Computed values

Formula	Symmetry	Case	Method	Remark	Result	observed
TaNiPd	P4/nmm, No. 129	-	the RPA on formation and cohesion (on r²SCAN's orbitals)	-	energy of formation from the elements within the RPA -0.37 eV per atom; E_coh (RPA) 5.67 eV per atom	-
Be2SiO4	R-3	-	HSE	-	calculated minimum direct energy gap 7.95 eV	band gap 8.5 eV (single crystal, 300 K, estimate from VUV reflection and luminescence excitation spectra)
CsTaWN4	R-3m	(0001) surface	band alignment in G0W0 (on r²SCAN's bands)	-	ionization energy (G0W0) 4.28 eV; EA (G0W0) 1.19 eV	-
Y2RuAl	Fm-3m	(310) surface	r²SCAN	-	electron work function 3.51 eV	-
Mg15Hf16GeN32	P-4m2, No. 115	-	r²SCANh	-	D_calc 8.65 g cm⁻³; signed distance to the hull of all other phases (positive above) 46 meV atom⁻¹	-
TlCuMg17Cd5S24	P1	-	r²SCANh	-	heat of formation -1.38 eV per atom	-
Nd11As12Se11	Pm, No. 6	-	r²SCAN	4f moments left out	net magnetic moment μ 0.00 Bohr magnetons per atom	-
Bi8W7Se8S18	P3, No. 143	ISPIN = 1	r²SCAN+rVV10	-	D_calc 6.98 g cm⁻³; E_coh per atom 4.46 eV per atom	-
Mg7Ga8SnSe12S8	P3m1, No. 156	-	HSE06+D3	-	mean atomic volume 21.6 Å^3/atom	-
ThCo2Be3Al6 (10-10) surface	P6/mmm, No. 191	ISPIN = 1	r²SCAN	-	electron work function 3.47 eV	-
CuHg2InS4	Pmn21, No. 31	-	r²SCAN	-	heat of formation -0.43 eV per atom	-
ZrAs2O7 (12-1) surface	P21/c, No. 14	-	r²SCAN	-	surface formation energy 0.69 J/m^2	-
Y4O5Te	P-3m1, No. 164	-	r²SCAN	-	net magnetic moment μ 0.00 Bohr magnetons per atom	-
BeGaB3O7	C2221	-	HSE	-	calculated bandgap energy 6.43 eV	-
La2Al2Si2As	R-3m, No. 166	-	r²SCAN+rVV10	-	D_calc 4.61 g cm⁻³; E_coh per atom 4.95 eV per atom; D(EF) 0.279 per eV per atom	-
Y2ZrC2	P-3m1, No. 164	-	r²SCAN	-	heat of formation -0.62 eV per atom	-
ZnSnO2	Pnnm, No. 58	-	r²SCAN	-	weighted surface energy of the Wulff shape 0.33 J/m^2; Wulff area ratio A_{hkl}/A_total for the dominant form 47 %; flatness of the minimum-surface-energy crystal shape 1.1; crystal elongation from the Wulff construction 2.01; equilibrium morphology sphericity 0.83; formation energy E_f of 5 nm NPs -1.369 eV per atom	-
Cs4NbAlSb4	I222, No. 23	-	r²SCAN+rVV10	-	heat of formation -0.52 eV per atom	-
Cu2Se	P21/c, No. 14	-	r²SCAN	-	heat of formation -0.13 eV per atom	formation enthalpy -65.7 kJ/mol (powder, 298.15 K, EMF)
TaNi4Be	P4/nmm	-	r²SCAN	-	elastic shear modulus 113 GPa; Young's modulus (Y) 291 GPa	-
Ti2Ga2O (01-18) surface	R-3m, No. 166	-	r²SCAN	-	surface formation energy 0.98 J/m^2	-
Na2Ni3O7	P-1, No. 2	-	r²SCAN+U	-	bulk elastic modulus 94 GPa	-
Ta2WMo2O14 (010) surface	Pmn21, No. 31	-	band alignment in G0W0 (on r²SCAN's bands)	-	ionization energy (G0W0) 8.96 eV; E_vac − E_CBM (G0W0, most stable face) 5.69 eV	-
MgBeSe2	Pna21	-	HSE	-	calculated bandgap energy 4.12 eV	-